Calculated properties

compound	symmetry	system	functional	remark	result	experiment
CrCl3	-	sheet, +2% biaxial strain in its plane	GGA-PBEsol	-	ionization potential (IP) 6.52 eV	-
diplatinum silicide (Pt₂Si)	#62	-	GGA-PBEsol	-	calculated bandgap 0.00 eV	-
tetragonal tungstia	#130	+3.6% biaxial strain in the (001) plane	GGA-PBEsol	-	mean atomic volume 14.3 Å³/atom	unstrained WO3 (P4/ncc): volume = 13.74 Å³/atom (diffraction)
MgPbZr₂O₆	#25	-	GGA-PBEsol	-	D_calc 5.957 g cm⁻³; average nearest-neighbor distance 2.025 Å; length of lattice vector a 4.015 Å; b-axis lattice constant 5.783 Å; unit-cell parameter c 6.121 Å; avg. NN distance at the Mg site (5 neighbors) 2.319 Å	-
YLuO₃	#156	+3.6% biaxial strain in the (0001) plane, other dimensions held	GGA-PBE	-	strain energy per atom 37.60 meV per atom; average in-plane stress (σ_xx + σ_yy)/2 (tensile > 0) 11.87 GPa	-
TiTaN₂	#123	-	r²SCAN	-	mean atomic volume 10.1 Å³/atom	-
Pb2SnSe2Te	P3m1	at 1.5 GPa	GGA-PBE	-	length of lattice vector a 4.396 Å; unit-cell parameter c 10.77 Å; D_calc 7.546 g cm⁻³; average nearest-neighbor distance 3.072 Å	-
Sr3ZrTi2O9	Cmmm	-	GGA-PBEsol	doubtful: it includes the strain energy of another functional's geometry	ΔH_f -3.26 eV/atom	-
Cu2InAlSe4	I-4	-	GGA-PBEsol	-	length of lattice vector a 5.663 Å; unit-cell parameter c 11.32 Å; D_calc 5.347 g cm⁻³; average nearest-neighbor distance 2.423 Å	-
IrPtAl₂	#123	+1% biaxial strain in the (001) plane	GGA-PBEsol	-	density of states within about 0.2 eV of the Fermi energy 0.259 states/eV per atom; mean magnitude of the group velocity on the Fermi surface 7.934 10⁵ m/s	-
AlBSb2	R3m	-	r²SCAN	-	min. optical phonon freq. at Γ (imag. as negative) 63.22 cm-1	-
GaAl₅N₆	#146	-	AM05	-	mean atomic volume 10.6 Å³/atom	-
La₂ScAl₃O₉	#164	-	GGA-PBE	-	min. optical phonon freq. at Γ (imag. as negative) -256.4 cm-1	-
Fe₄GeSi₃	#146	-	rSCAN	doubtful: it includes the strain energy of another functional's geometry	ΔH_f -0.12 eV/atom	-
TiGa8	I4/mmm	-	r²SCAN	-	density of states within about 0.2 eV of the Fermi energy 0.616 states/eV per atom	-
Hf₃ZrS₅Se₃	#6	+1.5% uniaxial strain along [100]	PBE+D3(BJ)	-	hole effective mass m_h* harmonically averaged over directions 0.291 m₀; strain energy per atom 1.911 meV per atom; uniaxial stress (+ tensile, − compressive) 1.852 GPa	-